Simulation summary

[r²SCAN+rVV10] LiInSe2 [Pna21], (010) surface, 12.8 Å film: surface formation energy = 0.53 J m⁻²
[DFT (PBE)] Pb6S5Se(10-10) slab [P-3m1], 3.7 Å film: surface formation energy = 0.37 J m⁻²
[SevenNet-l3i5+D3(BJ) (machine-learned potential)] indium gallium aluminum nitride (InGaAl2N4) [P1]: heat of formation = -0.87 eV/atom
[r²SCAN+D3(BJ)-ATM+SOC] NbW2CN2 [C2], N_i^{0} center, 24-atom cell: DOS within ~0.4 eV of E_F = 0.258 states/eV per atom
[DFT (PBE)] ScInSiGeO7 [P1]: heat of formation = -2.39 eV/atom
[r2SCAN meta-GGA] HfZrO2STe [P21] (remark: doubtful: it includes the strain energy of another functional's geometry): energy of mixing ΔE_mix (reference states: Zr2O2STe and Hf2O2STe, both in space group P21) = 0.471 meV atom⁻¹
[HSE06@PBE] orthorhombic MgSiN2(0 1 0) slab, 9.7 Å film: ionization potential = 6.39 eV
[DFT (PBE)] Hf2SnSiO8 [I-4m2]: cell volume per atom = 12.2 Å^3/atom
[DFT (PBEsol)] rock-salt TiN [Fm-3m], C substituting for N, 1 in 16: cell length a = 4.210 angstrom, mean dopant-site bond length (CN = 6) = 2.090 angstrom, relative change in volume per atom = 0.412 %
[DFT (PBEsol)] InGaPAs(0 1 0) slab [Cm], 6.1 Å film: CBM depth below vacuum = 4.78 eV
[DFT-LDA] CsRbMg2Cl6 [P-6m2]: hole effective mass (harmonic mean over directions) = 2.032 mₑ
[DFT (PBEsol)] Zr2RuC [P63/mmc], neutral Ru interstitial, 32-atom cell: DOS within ~0.4 eV of E_F = 0.630 states/eV per atom
[DFT (PBE)] GeSiCSn(11-20) slab [R3m], 7.5 Å film: CBM depth below vacuum = 4.33 eV
[PET-MAD-S 1.6 (machine-learned potential)] Hg2Zn2S3Se [P3m1]: stiffness matrix element C44 = 17.30 GPa, Poisson's ratio (Hill) = 0.351, v_L (polycrystal) = 3.728 km/s, speed of sound (shear waves, polycrystal) = 1.788 km/s, Debye temperature from elastic constants = 208.8 K
[r2SCAN meta-GGA] Ta2WMo3C3N3 [P31m]: DOS within ~0.4 eV of E_F = 0.239 states/eV per atom
[MACE-MPA-0 (machine-learned potential)] Cs2SnBrClI4 [I4mm], neutral Sn interstitial, 36-atom cell, from the pure elements: energy of formation = -0.29 eV
[DFT (PBE)] barium titanium tin oxide (Ba2TiSnO6) [Fm-3m], Pb_Sn center, 1 in 4: energy of substitution = 2.70 eV
[r2SCAN meta-GGA] Ta3NbN4O4 [Cm], C substituting for N (next to 1 Nb and 1 Ta), 8.33% C: computed largest energy gap near the Fermi level = 1.219 eV, computed ε(lowest unoccupied) − ε(highest occupied) = 0.640 eV
[DFT (PBEsol)] B11 TiCu(0 0 1) slab, 17.8 Å film: DOS within ~0.2 eV of E_F = 0.985 states/eV per atom
[DFT (PBE)] CoSe [P63/mmc], (10-10) surface, 6.2 Å film (remark: doubtful: it includes the strain energy of another functional's geometry): surface formation energy = 0.49 J m⁻²
[SevenNet-l3i5+D3(BJ) (machine-learned potential)] rubidium niobium oxide (RbNbO3) [P4mm]: cell volume per atom = 16.7 Å^3/atom; vs experiment: RbNbO3 (P-1): volume = 17.27 Å³/atom (diffraction)
[PBE+D3(BJ)] ordered In0.5Ga0.5Se [C2/m], 2D form, 4 layers: cleavage energy E_cl = 0.47 J m⁻²
[PBEsol+D3] BiTeI [P63mc], 2D form, 1 layer: m_e* = 0.19 mₑ
[MACE-MPA-0 (machine-learned potential)] MgAu2PbSn2 intermetallic [R3m], (11-20) face, 9.2 Å film: surface formation energy = 0.52 J m⁻²
[HSE06@PBE] Cs3RbF4 [Pm-3m]: computed band gap = 7.36 eV
[DFT (PBEsol)] CoCu intermetallic [C2/m]: total magnetic moment per atom = 0.77 μB/atom
[LAK] scandium gallium aluminum arsenide (ScGaAl2As4) [I4/mmm] (remark: doubtful): DOS within ~0.4 eV of E_F = 0.324 states/eV per atom
[DFT-LDA] titanium platinum selenide (TiPtSe4) [P-3m1]: DOS within ~0.4 eV of E_F = 0.315 states/eV per atom
[PBEsol+D3] Bi2Sb4Te9 [C2/m], 2D form, 2 layers: m_e* = 0.09 mₑ
[DFT (PBEsol)] Sc2ZrAs2S2 [Pmmm], Se_S center (next to 2 Sc and 2 Zr), 1 in 8: energy of substitution = 0.35 eV
[DFT-LDA] HCdOCl(11-20) slab [P63mc], 7.3 Å film (remark: doubtful: it includes the strain energy of another functional's geometry): surface formation energy = 0.55 J m⁻²
[DFT-LDA] W2MoN3 [P-6m2], neutral W vacancy, 24-atom cell: DOS within ~0.4 eV of E_F = 0.445 states/eV per atom